Computed values

| compound | symmetry | case | functional | cell volume per atom [Å³/atom] | measured |
|---|---|---|---|---|---|
| YNi3Cu2 | P6/mmm | -0.75% biaxial strain in the (0001) plane | r2SCAN meta-GGA | 13.5 | - |
| half-Heusler HfPdSn | F-43m | +2.4% biaxial strain in the (111) plane | PET-OMat-S (machine-learned potential) | 22.1 | unstrained HfPdSn (F-43m): volume 20.83 Å³/atom (diffraction) |
| elpasolite Cs2LiYCl6 | Fm-3m | - | r2SCAN meta-GGA | 28.7 | volume 28.82 Å³/atom (diffraction) |
| monoclinic In2GaAlP4 | Cm, no. 8 | -2.4% biaxial strain in the (100) plane | PET-OMat-S (machine-learned potential) | 22.7 | - |
| monoclinic CdHgZn2TeSe3 | Cm, no. 8 | - | DFT (PBEsol) | 26.7 | - |
| monoclinic Ge2SSe3 | Cm, no. 8 | -1.2% biaxial strain in the (001) plane | r2SCAN+D3(BJ) | 27.9 | - |
| orthorhombic SnGeSSe | Pmmn, no. 59 | at 0.5 GPa | optB88-vdW | 25.1 | - |
| monoclinic AlTe | C2/m, no. 12 | - | HISS | 24.5 | - |
| cubic Pt7Ni | Fm-3m, no. 225 | - | DFT (PBEsol) | 14.6 | - |
| inverse Heusler Fe2CoSi | - | +0.75% biaxial strain in the (001) plane | PET-OMat-S (machine-learned potential) | 11.1 | - |
| rhombohedral Sc2ZnTiO6 | R-3, no. 148 | - | B1WC | 11.0 | - |
| Ag2ScF5 | Immm | - | r2SCAN+D3(BJ)-ATM | 14.2 | - |
| hexagonal SrNi2Al9 | P6/mmm, no. 191 | - | TM | 17.2 | - |
| tetragonal FeGa2Se4 | I-42m, no. 121 | - | r2SCAN meta-GGA | 24.3 | - |
| orthorhombic Cu2SiS3 | Cmc2_1, no. 36 | -2% biaxial strain in the (001) plane | PBE0-1/3 | 17.3 | - |
| hexagonal MgAg5 | P-62m, no. 189 | - | r2SCAN meta-GGA | 17.4 | - |